Computed values

| crystal | symmetry | case | expt. | method | remark | result |
|---|---|---|---|---|---|---|
| α-SnS | Pnma | - | - | r²SCAN+rVV10 | without LO-TO splitting | highest-frequency Γ mode without LO–TO splitting 292 cm-1 |
| CdSnSeBr2 | Cmcm | gap: HSE06, wavelength: 589, thickness: 500 | - | an independent-particle absorption spectrum (r²SCAN, shifted to HSE06's gap) | - | calculated blueshift of the optical absorption onset from the electronic band gap 0.20 eV; n(589 nm) 2.55; Δn at 589 nm 0.096 |
| BaRh | R-3m | - | - | r²SCAN | - | volumetric mass density 5.47 g/cm³; E_hull (compound itself excluded from the hull) -16 meV per atom; cohesive energy (E_coh) 3.96 eV atom⁻¹; N(EF) 1.10 per eV per atom |
| La4Ac2O6Te3 | I4/mmm | - | - | PBEsol | - | formation enthalpy -3.03 eV atom⁻¹ |
| Ba2LuBiO6 | Fm-3m | - | - | r²SCAN | - | magnetic moment per atom 0.00 Bohr magnetons per atom |
| KNaCa2Cl6 | R3 | - | - | r²SCAN | - | calculated band gap Eg 6.19 eV |
| cubic Laves phase SrPd2 | - | - | - | r²SCAN | - | bulk resistivity at room temperature 18.9 μΩ cm |
| RbTaO3 | R3m | - | - | r²SCAN, of the electrons alone, at long wavelengths | - | index of refraction (n) 2.189; optical birefringence 0.048 |
| ScAlCO | R-3m | - | - | G₀W₀@r²SCAN, before the exciton | - | calculated fundamental gap from G0W0 without electron–hole interaction 1.53 eV |
| NbPt3 | Pmmn | - | - | r²SCAN, from the Fermi surface | - | mean plasma frequency 3.74 eV |
| LiYCl2 | P63/mmc | - | - | r²SCAN, of the electrons alone | - | optical birefringence 1.689; index of refraction (n) 3.392 |
| tetragonal perovskite CsSrCl3 | - | - | - | r²SCAN+rVV10 | - | volume 34.6 Å3/atom |
| Mn3As2 | P42/nmc | - | Mn3As2 (C2/m): ordered moment 4.48 μB (for Mn, give or take 0.13, the largest of four Mn sites, at 3 K, by neutron diffraction, on a powder), saturation moment per atom 0.1938 μB (magnetometry) | r²SCAN+rVV10 | - | maximum magnetic moment on an individual atom 4.20 Bohr magnetons; net magnetization 0.00 T; energy change from FM to the most stable non-FM ordering -385.5 meV per magnetic atom |
| Cs2Rb2MoO5 | C2 | - | - | r²SCAN | - | total (electronic + ionic) dielectric constant 9.2 |
| Li4Mg2Al5H5 | R-3m | - | - | r²SCAN+rVV10 | - | formation enthalpy -0.18 eV atom⁻¹ |
| beta-NaFeO2-type MgSiN2 | - | - | static permittivity 10 (powder) | r²SCAN | - | total (electronic + ionic) dielectric constant 8.3 |
| KTb2CuS4 | Cmcm | - | - | r²SCAN | 4f moments left out | magnetic moment per atom 0.00 Bohr magnetons per atom |
| SrNiF6 | R-3m | - | - | r²SCAN | - | volumetric mass density 4.48 g/cm³; cohesive energy (E_coh) 4.21 eV atom⁻¹ |
| CaIn6Ge2 | P4/mmm | no spin | - | r²SCAN | - | volume 25.5 Å3/atom |
| SrTmPb | I4/mmm | - | - | r²SCAN | - | formation enthalpy -0.64 eV atom⁻¹ |
| Ca2HgTe | Cmcm | - | - | r²SCAN | - | magnetic moment per atom 0.13 Bohr magnetons per atom |
| SrCaSb | I4/mmm | - | - | r²SCAN | - | formation enthalpy -1.12 eV atom⁻¹ |
| PtSnTe | Pca21 | - | - | r²SCAN | - | volumetric mass density 10.46 g/cm³; E_hull (compound itself excluded from the hull) -93 meV per atom; cohesive energy (E_coh) 4.30 eV atom⁻¹ |
| ordered Zn2SeI1.5Br0.5 | C2 | - | - | the Wannier-Mott model (on r²SCAN's masses and permittivity) | - | a_exc (Wannier-Mott) 15.6 angstrom; Wannier–Mott exciton Rydberg energy Ry* 0.096 eV |
| LiSbSe2 | Fd-3m | - | - | r²SCAN | - | volume 23.2 Å3/atom |
| RaAsS3 | C2/m | - | - | G0W0 with spin-orbit coupling | - | calculated band gap Eg 3.18 eV |
| Hg(SCN)2 | C2/m | - | - | r²SCAN+D4 | - | magnetic moment per atom 0.00 Bohr magnetons per atom |
| PbZrSn5F16 | Cc | - | - | r²SCAN+rVV10 | - | formation enthalpy -2.79 eV atom⁻¹ |
| ordered K2.5Na2.5GaO4 | Pmc21 | temperature: 200 | - | Boltzmann equation in r²SCAN | - | directionally averaged lattice thermal conductivity κL at 200 K from the r2SCAN phonon BTE 1.07 W m-1 K-1; lowest directional κL at 200 K (r2SCAN, phonon BTE) 0.88 W m-1 K-1; κph anisotropy ratio (max/min, 200 K, r2SCAN-BTE) 1.38; mean relative spectral width of the phonon modes at 200 K from Boltzmann transport theory at the r²SCAN level 3.4 %; fraction of the phonon thermal conductivity carried by interband tunneling at 200 K (r2SCAN BTE) 44 % |
| ScNbSnB2 | P3m1 | - | - | r²SCAN | - | volumetric mass density 6.55 g/cm³; E_hull (compound itself excluded from the hull) 93 meV per atom; cohesive energy (E_coh) 5.92 eV atom⁻¹; N(EF) 0.39 per eV per atom |
| GaSbO4 | P-421m | - | - | r²SCAN | - | magnetic moment per atom 0.00 Bohr magnetons per atom |
| As3P | R3m | - | - | r²SCAN | - | volumetric mass density 4.63 g/cm³; cohesive energy (E_coh) 2.95 eV atom⁻¹; N(EF) 0.13 per eV per atom |